Task: estimate the r2SCAN+rVV10 result for Ag3WAsSe3 (space group No. 160).
Answer: net moment 0.00 μB per atom

Q: What does r2SCAN+rVV10 give for K5Pd7Sc5Te19 (space group No. 156)?
A: The volume is 27.6 Å³ per atom.

Task: estimate the HSE06 hybrid DFT result for HgCdNb2O7 (space group No. 46).
Answer: calculated band gap 2.72 eV

Q: What does r2SCAN+rVV10 give for AgZn2InTe4 (space group No. 121)?
A: The calculated band gap is 1.06 eV.

Q: What does r2SCAN meta-GGA give for Ni13Pd2(1-10) surface (space group No. 2)?
A: The surface energy is 2.08 J/m².

Q: What does HSE06 hybrid DFT give for BaSr3Ti4O12 (space group No. 229)?
A: The calculated band gap with spin-orbit coupling is 3.31 eV, the density is 5.42 g/cm³ and the energy above competing phases is 6 meV/atom.
Experiment gives Ba0.25Sr0.75TiO3 (alloy, Pm-3m) a band gap of 3.4 eV (film, UV-vis spectrophotometry).

Q: What does r2SCAN+rVV10 give for Ba2CaLa5Ga12 (space group No. 166)?
A: The volume is 27.6 Å³ per atom.

Q: What does DFT-LDA give for hexagonal GeO2?
A: The calculated least direct gap is 3.54 eV.
In the lab, GeO2 (P3121) shows a band gap of 6.6 eV (hexagonal, quartz type).